Computed values

r²SCAN predicts that zinc-blende ZnSe (F-43m) (temperature: 300) has a lattice thermal conductivity in its best direction at 300 K by the Boltzmann equation in r2SCAN of 19.69 W/(m K), a mean lattice thermal conductivity with one isotope of each element at 300 K by the Boltzmann equation in r2SCAN of 20.92 W/(m K), a share of the heat-carrying phonons' scattering that is by four-phonon collisions at 300 K by the Boltzmann equation in r2SCAN of 16.1 %, a free path beyond which half of the heat is carried at 300 K by the Boltzmann equation in r2SCAN of 113.9 nm, a lattice thermal conductivity along a at 300 K by the Boltzmann equation in r2SCAN of 19.69 W/(m K) and a lattice thermal conductivity along b at 300 K by the Boltzmann equation in r2SCAN of 19.69 W/(m K). In experiments on it, the thermal conductivity is 19 W/(m K) (300 K).
r²SCAN predicts that Na2LiP7 (P-1) (temperature: 300) has a lattice thermal conductivity in its best direction at 300 K by the Boltzmann equation in r2SCAN of 0.85 W/(m K), a mean lattice thermal conductivity with one isotope of each element at 300 K by the Boltzmann equation in r2SCAN of 0.68 W/(m K), a share of the heat-carrying phonons' scattering that is by four-phonon collisions at 300 K by the Boltzmann equation in r2SCAN of 14.0 %, a free path beyond which half of the heat is carried at 300 K by the Boltzmann equation in r2SCAN of 14.8 nm, a lattice thermal conductivity along a at 300 K by the Boltzmann equation in r2SCAN of 0.80 W/(m K) and a lattice thermal conductivity along b at 300 K by the Boltzmann equation in r2SCAN of 0.72 W/(m K).
r²SCAN gives delafossite LaCuO$_2$ (temperature: 300) a lattice thermal conductivity in its best direction at 300 K by the Boltzmann equation in r2SCAN of 20.03 W/(m K), a mean lattice thermal conductivity with one isotope of each element at 300 K by the Boltzmann equation in r2SCAN of 15.02 W/(m K), a share of the heat-carrying phonons' scattering that is by four-phonon collisions at 300 K by the Boltzmann equation in r2SCAN of 18.8 %, a free path beyond which half of the heat is carried at 300 K by the Boltzmann equation in r2SCAN of 172.4 nm, a lattice thermal conductivity along a at 300 K by the Boltzmann equation in r2SCAN of 12.43 W/(m K) and a lattice thermal conductivity along b at 300 K by the Boltzmann equation in r2SCAN of 12.43 W/(m K).
r²SCAN predicts that Cs4HgGa12Sb6P4 (R-3) has a lattice thermal conductivity in its best direction at 300 K by the Boltzmann equation in r2SCAN of 1.35 W/(m K).